compound; space group; case; theory; remark; result; observed
InGa₂P₂As; P3m1; at 4 GPa; LDA+SOC; -; calculated energy band gap 0.2 eV; -
β-Fe₂PO₅; I4₁/amd; at 2.5 GPa; r2SCAN meta-GGA; -; relative volume variation -1.365 %; -
GaP; -; on the lattice of InP; PET-OMAD-S (machine-learned potential); -; "polycrystalline P-wave velocity 4.582 km s⁻¹; transverse acoustic velocity vT in polycrystalline form 3.270 km s⁻¹; θD^el 358.4 K"; unstrained GaP (zincblende, F-43m): Debye temperature = 460 K (0 K)
Bi₂RuAlO₆; Fm3̄m; at 4 GPa; GGA-PBEsol; -; "lattice parameter along the a axis 7.642 Å; mass density 9.555 g/cm³; average nearest-neighbor distance ⟨dNN⟩ 2.043 Å; min. O–1NN distance 1.867 Å; distance from O to its farthest first-shell neighbor 1.954 Å; relative volume variation -1.868 %"; -
Hg4Zn4S3Te5; P3m1; +3.6% uniaxial strain along [1-100]; GGA-PBEsol; -; "lattice parameter along the a axis 4.357 Å; unit-cell parameter c 28.05 Å; mass density 6.649 g/cm³; average nearest-neighbor distance ⟨dNN⟩ 2.554 Å; min. Hg–1NN distance 2.519 Å; distance from Hg to its farthest first-shell neighbor 2.805 Å"; -
FePt₂Ni₉; P4/mmm; -2% uniaxial strain along [001]; GGA-PBEsol; -; "density of states within about 0.4 eV of the Fermi energy 1.293 states/eV per atom; spin polarization near the Fermi level -54.82 %; largest atomic spin magnetic moment 2.841 μ_B"; -
ZrTi3O8; P-4m2; at 16 GPa; r2SCAN meta-GGA; -; calculated energy band gap 2.4 eV; -
Co₃Ni₂Si₁₀; R3̄m; -; DFT-LDA; -; density of states within about 0.4 eV of the Fermi energy 0.209 states/eV per atom; -
CaTl2Si2; P4mm; -; GGA-PBE; -; atomic volume 30 Å^3/atom; -
ordered PtSi₀.₂₅Ge₀.₇₅; Pm; -1% biaxial strain in the (010) plane; GGA-PBEsol; -; "density of states within about 0.2 eV of the Fermi energy 0.243 states/eV per atom; E(ε) − E(0) 2.120 meV per atom; mean biaxial stress (tension positive) -2.067 GPa"; -
TaW₆; I4/mmm; -; PET-MAD-S 1.6 (machine-learned potential); -; lowest zone-center optical phonon frequency (negative if imaginary) 72.74 1/cm; -
Fe₅Ni₃Pt₂; R3̄m; -; GGA-PBE; -; formation energy per atom 0.0 eV per atom; -
BiSbSe₃; Pnma; -2% uniaxial strain along [010]; PBE+D3(BJ); -; atomic volume 27 Å^3/atom; -
Sr2TiNbO6; P4/mmm; +2.4% biaxial strain in the (100) plane, other dimensions held; r2SCAN meta-GGA; -; "average nearest-neighbor distance ⟨dNN⟩ 2.176 Å; min. Ti–1NN distance 2.009 Å; distance from Ti to its farthest first-shell neighbor 2.043 Å"; -
SnSeTe; -; sheet; DFT-LDA; doubtful; work function φ 5.6 eV; -
orthorhombic perovskite MgGeO₃; -; -0.5% biaxial strain in the (001) plane; rigid-ion Morse (force field); -; "E(ε) − E(0) 0.665 meV per atom; mean biaxial stress (tension positive) -2.291 GPa"; -
CrMnPBi; P3m1; -; PET-OMat-S (machine-learned potential); -; formation energy per atom 0.0 eV per atom; -
PbSnI4; R-3m; -; rev-vdW-DF2; -; "lattice parameter along the a axis 4.526 Å; unit-cell parameter c 42.27 Å; mass density 5.538 g/cm³; average nearest-neighbor distance ⟨dNN⟩ 3.226 Å"; -
NiAl2; P-3m1; -; r2SCAN+rVV10; doubtful; Fermi velocity averaged over the Fermi surface 6.103 10⁵ m/s; -
SiS2; P42/mnm; -; PET-OMAD-S (machine-learned potential); -; atomic volume 17 Å^3/atom; SiS2 (I-42d): volume = 21.34 Å³/atom (diffraction)
RbLiS; P6₃/mmc; on the lattice of KLiS; GW (G0W0@PBE); -; calculated lowest direct bandgap 4.774 eV; -
Y₄Sc₃InN₈; P2/m; -; PET-OMat-S (machine-learned potential); -; formation energy per atom -1.6 eV per atom; -
Al3As2Sb; I-4m2; -; PET-OMAD-S (machine-learned potential); -; K0 60 GPa; -
simple cubic Bi; -; -; SevenNet-0 (machine-learned potential); -; "polycrystalline P-wave velocity 2.674 km s⁻¹; transverse acoustic velocity vT in polycrystalline form 1.443 km s⁻¹; θD^el 146.2 K"; "Bi (R-3m): longitudinal speed of sound = 2200 m/s (polycrystal); Bi (rhombohedral, R-3m): Debye temperature = 119 K; Bi (α-As type, R-3m): transverse speed of sound = 1140 m/s"